{"formula": "trigonal diyttrium dioxide sulfide", "xc": "r2SCAN", "shear modulus G [GPa]": 70.7, "Young's modulus [GPa]": 179}
{"formula": "Zn3Al2S6", "sg": "R3, no. 146", "xc": "the RPA on the bulk modulus (on r2SCAN's orbitals)", "B_0 (RPA) [GPa]": 53.2}
{"formula": "BaScO3(110) surface", "sg": "Pm-3m, no. 221", "xc": "r2SCAN", "surface formation energy [J/m2]": 0.64}
{"formula": "K2HgSnTe4", "sg": "I-42m, no. 121", "xc": "AFQMC on cohesion (against r2SCAN)", "auxiliary-field quantum Monte Carlo correction to the cohesive energy [eV per atom]": 0.07}
{"formula": "LiV3O3F7", "sg": "P1, no. 1", "xc": "r2SCAN+U", "cell volume per atom [Å^3/atom]": 12.0}
{"formula": "TiCoBi", "sg": "F-43m", "xc": "r2SCAN", "volumetric mass density [g/cm³]": 9.77, "formation energy with respect to competing phases [meV atom⁻¹]": 1, "E_coh per atom [eV per atom]": 4.17}
{"formula": "NiSnF6", "sg": "R-3, no. 148", "xc": "r2SCAN+U", "cell volume per atom [Å^3/atom]": 12.9, "experimental value": "volume 13.18 Å³/atom (diffraction)"}
{"formula": "InAl2P3", "sg": "Cc, no. 9", "xc": "r2SCAN", "volumetric mass density [g/cm³]": 3.28, "formation energy with respect to competing phases [meV atom⁻¹]": 3, "E_coh per atom [eV per atom]": 3.91}